According to HSE06, the Mg_Cd defect (site 3 of 6) in Cd6S2Se3Te (P3m1, #156) (substituted fraction x = 1/24) has a calculated largest spacing between adjacent energy levels near the Fermi level of 0.679 eV, a calculated E_gap (HOMO-LUMO) of 0.679 eV, a net spin magnetic moment per cell of 0.000 μ_B and a largest on-site spin moment of 0.000 μ_B.
According to HSE06, the Re_Mn defect in MnCl2Br2 (P-1, #2) (substituted fraction x = 1/6) has a calculated largest spacing between adjacent energy levels near the Fermi level of 0.726 eV, a calculated E_gap (HOMO-LUMO) of 0.726 eV, a net spin magnetic moment per cell of 18 μ_B and a largest on-site spin moment of 3.640 μ_B.
In experiments on undoped NiMoO4 (C2/m), the band gap is 2.2 eV. According to HSE06, the Cd_Ni defect (site 1 of 2) in alpha-NiMoO4 (substituted fraction x = 1/4) has a calculated largest spacing between adjacent energy levels near the Fermi level of 4.333 eV, a calculated E_gap (HOMO-LUMO) of 4.333 eV, a net spin magnetic moment per cell of 6 μ_B and a largest on-site spin moment of 1.745 μ_B.
At the HSE06 level, the Fe_Ag defect (site 2 of 2) in Ag3PSe4 (Pmn2_1, #31) (substituted fraction x = 1/12) (remark: doubtful) shows a calculated largest spacing between adjacent energy levels near the Fermi level of 0.509 eV.
According to r2SCAN, the Ge_Sb defect in Sr3BSbO3 (P6_3/mmc, #194) (substituted fraction x = 1/6) has a calculated largest spacing between adjacent energy levels near the Fermi level of 1.845 eV and a calculated E_gap (HOMO-LUMO) of 0.000 eV.
At the RS-DDH level, the As_N defect (next to 4 In and 2 Sc) in YSc3In2N6 (P2/m, #10) (substituted fraction x = 1/12) shows a calculated largest spacing between adjacent energy levels near the Fermi level of 1.130 eV and a calculated E_gap (HOMO-LUMO) of 1.130 eV.
Experiment gives GaS (3-layer polytype, R-3m) a band gap of 2.55 eV (film, room-temperature photoluminescence). At the r2SCAN+D3(BJ)-ATM level, GaS (R-3m, #166) shows a calculated largest spacing between adjacent energy levels near the Fermi level of 2.029 eV and a calculated E_gap (HOMO-LUMO) of 2.029 eV.
According to RS-DDH, the Ga_Fe defect in rhombohedral BiFeO3 (substituted fraction x = 1/8) has a calculated largest spacing between adjacent energy levels near the Fermi level of 2.627 eV, a calculated E_gap (HOMO-LUMO) of 2.627 eV, a net spin magnetic moment per cell of 5 μ_B and a largest on-site spin moment of 3.972 μ_B.
According to SCAN+rVV10, Cs2PoAt6 (Fm-3m, #225) has a calculated largest spacing between adjacent energy levels near the Fermi level of 0.994 eV and a calculated E_gap (HOMO-LUMO) of 0.994 eV.
At the PBEsol level, FrMnO6At (P312, #149) (remark: not the ground state; doubtful: the moment doesn't fit the electron count, so bands are partly filled on this k-mesh) shows a calculated largest spacing between adjacent energy levels near the Fermi level of 0.679 eV and a calculated E_gap (HOMO-LUMO) of 0.000 eV.
According to HSE06, a neutral O vacancy (site 2 of 7) in Mg2CdZn4O7 (R3m) (42-atom cell) has a calculated largest spacing between adjacent energy levels near the Fermi level of 1.269 eV and a calculated E_gap (HOMO-LUMO) of 1.269 eV.
At the HSE06 level, Ga substituting for Cd (site 3 of 3) in Cd7S4Se3 (R3) (1 in 14) shows a calculated largest spacing between adjacent energy levels near the Fermi level of 0.530 eV and a calculated E_gap (HOMO-LUMO) of 0.000 eV.